Simulation summary

Cr2Rh5, (001) thin film, approximately 10 Å in thickness, {11-23}-oriented with respect to the parent hexagonal axes; r²SCAN (remark: doubtful); E_vac − EF: 4.33 eV
Li2CuSbS4 in Pc, No. 7; GGA-PBEsol; formation energy from the elements: -0.65 eV per atom
Ru7CuAl6 in P4/mmm, No. 123; vdW-DF3-opt1; N(E) within ~0.4 eV of EF: 0.891 states/eV per atom
SrMg5In2 in Immm, Al substituting for In, 1 in 6; r²SCAN; ΔE_sub: 0.56 eV
CaAuBi in F-43m, No. 216, Ag(Ca) center, 1 out of 8; GGA-PBEsol; N(E) within ~0.4 eV of EF: 0.167 states/eV per atom
Sr2Zn6Ga3 in P-62m, (10-10) surface, 20.0 Å film; r²SCAN; mean nearest-neighbour (NN) spacing: 2.665 Å; distance between the top and bottom atomic planes of the slab: 18.44 Å; minimum distance between any two atoms: 2.506 Å
CuFeCoGe2 in Pmma, No. 51, Li(Cu) center, 12.5% Li substitution; GGA-PBEsol; N(E) within ~0.4 eV of EF: 0.654 states/eV per atom
Ga2BAs2Sb in Imm2, No. 44; BLYP; CBM effective mass: 0.16 mₑ
La3SmN4 in Pm-3m, No. 221; HSE (remark: doubtful: the run may have ended in a false, metastable or unconverged electronic or spin state); K0: 112 GPa
ZnAl4GeN6 in Cm, No. 8, neutral V(Al) center (site 1 of 2), supercell of 36 atoms; HSE; computed largest Eg near the Fermi energy: 1.959 eV; computed electronic gap between occupied and empty levels: 0.332 eV; net spin magnetization integrated over the cell: 3 Bohr magnetons; maximum local spin moment: 0.626 Bohr magnetons
2H-SnS2 in P-3m1, No. 164, Bi(Sn) center, 1 out of 9; DFT-LDA (remark: doubtful); computed largest Eg near the Fermi energy: 0.789 eV; vs experimental value: undoped SnS2 (P-3m1): band gap 2.14 eV (300 K, optical absorption)
VCoSi(11-20) slab in R-3m, No. 166, 7.5 Å thick layer; r²SCAN (remark: doubtful); maximum local spin moment: 2.089 Bohr magnetons
ordered La3Sb0.5As1.5Bi in C2, No. 5; HSE; N(E) within ~0.4 eV of EF: 0.109 states/eV per atom
AlSCl in P3m1, No. 156; HSE06+D3; K0: 23 GPa
CaAg2Si2 in I4/mmm, No. 139, neutral Ag(Ca) center, 25-atom simulation cell, with respect to the elemental phases; GGA-PBEsol; formation enthalpy: 3.44 eV
Mo3S3SeTe2 in Cm, No. 8, neutral Te(S) center (site 1 of 2), supercell of 36 atoms; HSE06+D3(BJ); computed largest Eg near the Fermi energy: 1.144 eV; computed electronic gap between occupied and empty levels: 1.144 eV
Na2CuN in P4/mmm; r²SCAN; N(E) within ~0.4 eV of EF: 0.281 states/eV per atom
GaAl2C in P63/mmc, (10-10) surface, 5.3 Å film; GGA-PBEsol; N(E) within ~0.2 eV of EF: 0.368 states/eV per atom
HfPt2Cu in I4/mmm, No. 139; PET-MAD-S 1.6 (machine-learned potential) (remark: without LO-TO splitting); top zone-centre optical mode: 172 cm^-1
AlB2N3 in P6_3/mcm, No. 193, ultrathin sheet, thickness 1 layer; r²SCAN+rVV10; mean nearest-neighbour (NN) spacing: 1.513 Å; vertical height h between the lowest and highest atoms: 0.000 Å; a-axis length: 4.674 Å
PdNiAuIn2 in P3m1, No. 156; MACE-MPA-0 (machine-learned potential); K0: 90 GPa
TiSn4S5Se5, ultrathin sheet; r²SCAN (remark: doubtful); ionisation energy: 6.25 eV
AgZnVO4(100) slab in I-4, No. 82, 5.1 Å thick layer; r²SCAN; conduction band minimum below the vacuum level: 4.33 eV
SrIn2S4 in I422; GGA-PBEsol; median ħω of optical transitions: 5.424 eV
ZrCo2P2 in Fmmm, No. 69; GGA-PBEsol (remark: doubtful: it relaxed to a cell whose proportions differ from the given one's by over 8%); net spin moment: 0.20 μB per atom
Ca2Pd6Sb(100) slab in C2/m, No. 12, 19.0 Å thick layer; HSE; computed energy gap: 0.00 eV
Ti6GaSn2 in P31m, No. 157, neutral Sn(Ti) center (11-fold site), supercell of 27 atoms; r²SCAN; N(E) within ~0.4 eV of EF: 0.815 states/eV per atom
CrCo3 in Pm-3m, Nb substituting for Cr, 1 in 8; DFT-LDA (remark: doubtful); net spin magnetization integrated over the cell: 0.119 Bohr magnetons
TiWN in I41md; HSE; N(E) within ~0.4 eV of EF: 0.394 states/eV per atom
Cu2ZnSnS4 in I-4, No. 82, Ni(Sn) center, 1 out of 5; r²SCAN; net spin magnetization integrated over the cell: 2 Bohr magnetons; maximum local spin moment: 1.300 Bohr magnetons
D03 Fe3Si, Ni(Si) center, 1 out of 8; r²SCAN+rVV10; ΔE_sub: 1.07 eV
PtAg2Cu4 in R3m, No. 160; EAM (force field); Hill shear modulus: 36.85 GPa; isotropic Young's modulus in the Voigt–Reuss–Hill (VRH) scheme: 100.5 GPa; second-order elastic constant C11: 186.5 GPa; second-order elastic constant C12: 98.91 GPa; second-order elastic constant C13: 81.17 GPa; second-order elastic constant C33: 209.2 GPa